DFT results

DFT (PBEsol) predicts that ZrO2 (space group P42/nmc) (-1.5% uniaxial strain along [110]) has a unit-cell edge length a of 3.567 Å, a c of 5.191 Å, a density of 6.197 g/cc, a mean nearest-neighbour distance of 2.071 Å, a smallest first-neighbour distance of zirconium of 2.071 Å and a d_max from Zr to its first coordination shell of 2.071 Å. In the lab, unstrained ZrO2 (P42/nmc) shows a = 3.599, c = 5.159 Å (powder X-ray diffraction). In the lab, unstrained ZrO2 (tetragonal, P42/nmc) shows a density of 6.1 g/cm³ (high-temperature form). HSE06@PBE predicts that trigonal MgZnSe2 (space group No. 156) has a theoretical smallest direct gap of 2.656 eV.